Calculated properties

DFT (r2SCAN) run on orthorhombic zirconium titanium germanide (ZrTi₂Ge) (No. 63) finished: magnetic moment = 0.0 μB/atom
r²SCAN+rVV10 run on NiS2 (Fd-3m), (100) surface, no spin finished: surface energy per unit area = 0.6 J m⁻²
DFT-PBE run on rhombohedral Rb₄Au₇Sn₂ intermetallic (No. 166) finished: mean atomic volume = 32 Å^3/atom [expt.: volume = 29.88 Å³/atom (diffraction)]
r²SCAN+rVV10 run on Mo2Ga3B2 (Cmmm), (010) surface, another cut finished: surface energy per unit area = 0.8 J m⁻²
r²SCAN+rVV10 run on rhombohedral GdOBr (No. 166) finished: maximum magnetic moment on an individual atom = 6.86 μB, net magnetization = 0.00 T, energetic preference for ferromagnetism over the lowest-lying alternative ordering = -4 meV per magnetic atom
DFT (r2SCAN) run on tetragonal LaTi₂Rh₂ intermetallic (No. 129) finished: calculated density = 7.57 g/cm³, decomposition energy ΔEd (compound minus competing phases) = 64 meV/atom, cohesive energy Ec = 5.50 eV atom⁻¹, electronic DOS g(EF) = 0.70 per eV per atom
r²SCAN+rVV10 run on orthorhombic CsI₂Br (No. 62) finished: mean atomic volume = 43 Å^3/atom
Our DFT code (PBEsol) run on InAs: InAs with 4 As added, in charge state +1, structure 089711 finished: energy difference ΔE with respect to the starting configuration = -0.71 eV
Our DFT code (PBE, 216 sites) and PyCCE run on negatively charged NV center in cubic SiC with Sn at both a side site and a back site, a strain of (+1.2%, +1.2%, 0%) and isotopic abundances of 3% ¹³C and 6% ²⁹Si finished: isotropic part of the ¹³C hyperfine tensor at C1 = 114 MHz, nuclear memories per centre = 0.894, T2* = 0.411 µs, T2 (Hahn echo) = 1.02 ms
r²SCAN+rVV10 run on orthorhombic yttrium silver selenide (YAgSe₂) (No. 62) finished: heat of formation = -1.4 eV atom⁻¹
r²SCAN+rVV10 run on hexagonal BaLaAu intermetallic (No. 186) finished: heat of formation = -0.4 eV atom⁻¹
RPBE run on Rh₃Au/Ir/Pt(111) slab strained by −1% and held at 150 °C finished: εd − EF = -1.80 eV, energy change of the most favourable swap with the second atomic layer = 0.19 eV, adsorption energy of CO = -1.56 eV
hybrid DFT (HSE06) run on monoclinic sodium lutetium chloride (Na₃LuCl₆) (No. 14) finished: calculated smallest valence-to-conduction band separation at the same k-point = 6.78 eV
r²SCAN, against HSE06's band edges run on cubic barium iridium tantalum oxide (Ba₂IrTaO₆) (No. 225), K atom occupying a Ba lattice site finished: acceptor ionization energy ΔEA from the valence band edge = 0.34 eV, energy separation between the deepest defect level and the nearest band edge = 0.34 eV
DFT (r2SCAN) run on trigonal Ru₂Pd₂Pt intermetallic (No. 164) finished: magnetic moment = 0.0 μB/atom
VASP (PBEsol with hybrid band edges) run on beryllium-doped GaAs containing 20 mol% GaP, with a dopant concentration of 10^17.23 cm⁻³, after growth in 10^−1 bar of hydrogen at 650 °C and anion share 0.4 followed by annealing at 550 °C finished: log₁₀(p/cm⁻³) = 17.20, log₁₀ of the solute saturation concentration in cm⁻³ = 19.38, chemical-potential supersaturation = -0.785 eV
RPBE run on cubic MgPd₂Pb intermetallic (No. 225), (110) surface finished: O adsorption energy (RPBE) = 0.47 eV, CO adsorption energy using the revised PBE functional of Hammer, Hansen and Nørskov = -0.79 eV, RPBE adsorption energy of O relative to that of CO = 1.25 eV
Our DFT code (PBEsol) run on HfO2: polar orthorhombic HfO2 with 1 Al added, and 1 Hf and 2 O removed, in charge state +1, structure f793d2 finished: energy difference ΔE with respect to the starting configuration = -0.32 eV
Our DFT code (PBEsol) run on Si: the Si(001) surface with 1 C, 2 Ge and 1 H added, structure f62fe6 finished: energy difference ΔE with respect to the starting configuration = -1.61 eV
hybrid DFT (HSE06) run on CdBrCl (I4/m) finished: calculated band-gap energy = 4.1 eV
DFT (r2SCAN) run on LuAlO3 (R3c) (remark: without LO-TO splitting) finished: ω_max(Γ) = 764 cm^-1
DFT (r2SCAN) run on cubic CaLuPt₂ intermetallic (No. 225) finished: calculated density = 12.55 g/cm³, decomposition energy ΔEd (compound minus competing phases) = 43 meV/atom, cohesive energy Ec = 5.58 eV atom⁻¹, electronic DOS g(EF) = 0.40 per eV per atom
r²SCAN+rVV10 run on trigonal MgBrCl (No. 164) finished: layer exfoliation energy = 11.4 meV/Å²
DFT-PBE run on H3CO–Si(O)(O)–Si–SH dimers at +0.5% strain finished: sum of the strain and steric energies = 0.64 eV per dimer
r²SCAN+rVV10 run on InTi₂N MAX phase finished: calculated density = 6.58 g/cm³, decomposition energy ΔEd (compound minus competing phases) = -62 meV/atom, cohesive energy Ec = 5.58 eV atom⁻¹, electronic DOS g(EF) = 0.53 per eV per atom [expt.: density = 6.54 g/cm³ (theoretical density from lattice parameters)]
PBEsol ΔSCF, scaled to measurement run on orthorhombic Ca₂SiO₄ (No. 70) finished: estimated position of the lowest-energy 4f–5d absorption of trivalent cerium = 3.52 eV
r²SCAN, against HSE06's band edges run on tetragonal silver magnesium indium telluride (AgMg₂InTe₄) (No. 121), H at an interstitial site finished: defect donor level below the conduction band edge = 0.73 eV, acceptor ionization energy ΔEA from the valence band edge = 1.27 eV, energy separation between the deepest defect level and the nearest band edge = 0.73 eV
DFT-PBE run on fluorite-type BiO₂, (210) surface, differently terminated finished: surface energy per unit area = 0.6 J m⁻²
DFT (r2SCAN) run on rhombohedral strontium yttrium scandium oxide (Sr₃YScO₆) (No. 167) finished: calculated density = 5.00 g/cm³, cohesive energy Ec = 6.15 eV atom⁻¹
VASP (PBEsol with hybrid band edges) run on Si:Ga (N_Ga = 10^20.55 cm⁻³, T_growth = 1200 °C) (remark: in holes, at the solubility limit) finished: log10 doping limit (cm⁻³) = 20.04
DFT (r2SCAN) run on ilmenite-type MgNaCl₃ finished: calculated band-gap energy = 6.2 eV
DFT (r2SCAN) run on rhombohedral rubidium lithium scandium oxide (RbLiSc₂O₄) (No. 166) finished: magnetic moment = 0.0 μB/atom